When unstrained Ca2Ge (P63mc) is measured, the volume is 31.39 Å³/atom (diffraction). With DFT (r2SCAN), we obtain for Ca2Ge in Fm-3m, cubic (-0.75% isotropic strain within the (001) plane) a mean atomic volume of 30 A^3/atom. Calculations on La4Zn3Ga in R-3m, rhombohedral with PET-OMAD-S (machine-learned potential) yield a mean atomic volume of 25 A^3/atom. Calculations on AlB4N5 in I-4, tetragonal (+3% isotropic strain within the (001) plane) with GFN1-xTB (tight binding) yield a mean atomic volume of 7 A^3/atom. Calculations on Sn8GeSi in I-4, tetragonal with MACE-MPA-0 (machine-learned potential) yield a mean atomic volume of 32 A^3/atom. With Stillinger-Weber (force field), we obtain for Hg2ZnSeTe2 in Cm a mean atomic volume of 30 A^3/atom. With DFT (r2SCAN), we obtain for SrZrO2Te in P4mm a mean atomic volume of 22 A^3/atom. With rSCAN, we obtain for BeLi2Br4 in I-42m, tetragonal a mean atomic volume of 26 A^3/atom. Calculations on Co4HfNbSi4 in Cmmm, orthorhombic with hybrid DFT (HSE06) yield a mean atomic volume of 13 A^3/atom. Calculations on HfPd in Cmcm, orthorhombic with BEEF-vdW yield a mean atomic volume of 19 A^3/atom. Calculations on Cs2PbCl2Br2 in I4/mmm, tetragonal with mBEEF yield a mean atomic volume of 42 A^3/atom. In experiments on BaPbO3 (Imma), the volume is 15.44 Å³/atom (diffraction). Calculations on BaPbO3 in Imma with HSEsol yield a mean atomic volume of 15 A^3/atom. Calculations on VW3CN3 in P3m1, trigonal with vdW-DF2 yield a mean atomic volume of 11 A^3/atom. Calculations on Zr2Pd2Ag2InAl in P-4m2, tetragonal with DFT (PBEsol) yield a mean atomic volume of 17 A^3/atom. When Li4Sr3Ge2N6 (C2/m) is measured, the volume is 12.94 Å³/atom (diffraction). Calculations on Li4Sr3Ge2N6 in C2/m, monoclinic with SevenNet-0 (machine-learned potential) yield a mean atomic volume of 13 A^3/atom. With PET-MAD-S 1.6+D3(BJ) (machine-learned potential), we obtain for RbCaH2F in P4/mmm, tetragonal (under uniaxial strain of +1.6% in the [100] direction) a mean atomic volume of 18 A^3/atom. Experiment gives unstrained PtSn2 (Fm-3m) a volume of 22.19 Å³/atom (diffraction). With optB88-vdW, we obtain for fluorite-type PtSn2 in Fm-3m (+1% biaxial strain in the (111) plane) a mean atomic volume of 24 A^3/atom.